We ran DFT-PBEsol on ScTaO<sub>4</sub> (space group P-4m2) and found that its theoretical band gap is 2.55 eV. When GaAlNAs (space group Pmm2) (uniaxial strain ∥ [001]: -1%) is calculated with DFT-PBEsol, the density of states within about 0.2 eV of the Fermi level is 0.146 states/eV per atom, the energy relative to the unstrained cell is 0.397 meV/atom, the uniaxial stress, positive in tension is -0.682 GPa and the mean Fermi velocity is 4.308 10⁵ m/s. We ran DFT-PBE on TaSi<sub>3</sub>C<sub>4</sub> (space group P3m1) (uniaxial strain ∥ [0001]: +1.6%) and found that its volume is 11.6 Å³ per atom. We ran DFT-PBE on GaInO3 (space group R-3c) and found that its theoretical smallest direct gap is 1.263 eV. As measured, GaInO3 (β-Ga2O3 type, C2/m) has a band gap of 3.3 eV (approximate). We ran DFT-PBE on LiOsSn<sub>2</sub>O<sub>6</sub> (space group Fm-3m) and found that its formation energy is -1.13 eV per atom. We ran DFT-PBE on W<sub>3</sub>ZrO<sub>8</sub> (space group P2/m) and found that its theoretical band gap is 0.00 eV. When SnSiO4 (space group P-421m) (+0.75% biaxial strain in the (001) plane) is calculated with rigid-ion Morse (force field), the volume is 10.2 Å³ per atom. When Mg<sub>3</sub>SeTe<sub>2</sub> (space group P3m1) is calculated with DFT-PBEsol, the hole mass (harmonic mean over directions) is 0.516 m_e. When Zn2SnGeN4 (space group Pc) (+1.5% uniaxial strain along [001], other dimensions held) is calculated with DFT (LDA) (remark: doubtful: the differences between the cells may be largely numerical noise or rounding), the hole mass (harmonic mean over directions) is 0.285 m_e. When Tl2As2SnS6 (space group P-3) (+1.2% biaxial strain in the (0001) plane) is calculated with PET-OMAD-S (machine-learned potential), the energy relative to the unstrained cell is 2.064 meV/atom and the mean in-plane stress, positive in tension is 1.096 GPa. When InLiO (space group P4/mmm) is calculated with DFT (LDA), the volume is 12.7 Å³ per atom. When MgB2C2 (space group P-3m1) is calculated with GW (G0W0@PBEsol), the theoretical band gap is 2.75 eV. We ran RPBE on TaVWC<sub>2</sub> (space group R3m) and found that its theoretical band gap is 0.00 eV. We ran r2SCAN+rVV10 on ZrSeTe (space group P3m1) and found that its bulk modulus is 30 GPa. When CdMnTe<sub>2</sub> (space group Pmmm) is calculated with CHGNet 0.3.0 (machine-learned potential), the volume is 27.1 Å³ per atom. When FeSbO<sub>4</sub> (space group Cmmm) (uniaxial strain ∥ [010]: +1.2%) is calculated with MACE-MPA-0 (machine-learned potential), the volume is 11.7 Å³ per atom. When CoNiB<sub>2</sub> (space group P4/mmm) is calculated with MACE-MPA-0 (machine-learned potential) (remark: without LO-TO splitting), the highest zone-center phonon frequency is 490 cm⁻¹. When SnCd<sub>2</sub>F<sub>6</sub> (space group Cmmm) is calculated with PET-MAD-S 1.6 (machine-learned potential), the formation energy is -2.44 eV per atom. When IrWO<sub>5</sub> (space group Amm2) is calculated with PET-MAD-S 1.6 (machine-learned potential), the volume is 13.0 Å³ per atom. We ran DFT-PBE on FePtNi<sub>2</sub> (space group P2/m) and found that its formation energy is -0.10 eV per atom. We ran vdW-DF on rutile SnO<sub>2</sub> and found that its volume is 13.4 Å³ per atom. When SnO2 (P42/mnm) is measured, the volume is 11.97 Å³/atom (diffraction). When zircon-type LuPO<sub>4</sub> (at a pressure of 15 GPa) is calculated with DFT-PBEsol, the lattice constant a is 6.590 Å, the lattice constant c is 5.850 Å, the density is 7.057 g/cm³, the mean distance to the nearest neighbour is 1.634 Å, the shortest distance from O to its first shell of neighbours is 1.528 Å and the longest distance from O to its first shell of neighbours is 1.528 Å. In experiments on LuPO4 (I41/amd) at ambient pressure, the density is 6.5 g/cm³ (single crystal, Ce-activated). In experiments on LuPO4 (zircon, I41/amd) at ambient pressure, a = 6.792, c = 5.955 Å. When NiWO<sub>4</sub> (space group P2/c) (collinear AFM, moments changing sign from one (001) plane to the next) is calculated with DFT-HSE06, the largest spin moment on one atom is 1.725 μB. Measurements on NiWO4 (P2/c) find an ordered moment of 2.25 μB (single crystal, for Ni, single-crystal neutron diffraction). When CdZnSSe (space group R3m) ((0001) in-plane biaxial strain of -1%) is calculated with PET-OMat-S (machine-learned potential), the volume is 24.5 Å³ per atom. When cubic BaZrO3 (space group Pm-3m) (+3% biaxial strain in the (001) plane) is calculated with DFT-PBE, the density is 5.781 g/cm³, the mean distance to the nearest neighbour is 2.311 Å, the shortest distance from Ba to its first shell of neighbours is 3.019 Å, the longest distance from Ba to its first shell of neighbours is 3.085 Å and the strain normal to the (001) plane is -1.486 %. In experiments on unstrained BaZrO3 (Pm-3m), the density is 6.26 g/cm³ (pycnometry). We ran r2SCAN+D3(BJ) on CuP<sub>2</sub>SbSe<sub>6</sub> (space group C2) and found that its mean electron effective mass is 0.62 electron masses. When rutile VO2 (space group P42/mnm) (no spin) is calculated with LDA+U, the density of states within about 0.4 eV of the Fermi level is 0.670 states/eV per atom. We ran DFT-PBE on ScAlSb2 (space group R3m) and found that its theoretical band gap is 0.86 eV. When Cd2ZnS2Se (space group I-4m2) (-1% biaxial strain in the (001) plane) is calculated with DFT-PBEsol, the energy relative to the unstrained cell is 0.988 meV/atom and the mean in-plane stress, positive in tension is -0.582 GPa. When NiAs<sub>2</sub>O<sub>6</sub> (space group P-31m) ((0001) in-plane biaxial strain of -1%) is calculated with DFT-PBE, the largest spin moment on one atom is 1.658 μB, the energy relative to the unstrained cell is 3.119 meV/atom and the mean in-plane stress, positive in tension is -4.597 GPa. In the lab, unstrained NiAs2O6 (P-31m) shows an ordered moment of 2.11 μB (for Ni). When alpha-quartz GeO2 (space group P3221) is calculated with RPBE (remark: doubtful: it includes the strain energy of another functional's geometry), the formation energy is -1.44 eV per atom. Measurements on GeO2 (P3221) find a formation enthalpy of -132.58 kcal/mol (hexagonal, 298 K, fluorine bomb calorimetry). When SiGeO<sub>4</sub> (space group Cmmm) is calculated with PBE+U, the theoretical band gap is 2.20 eV.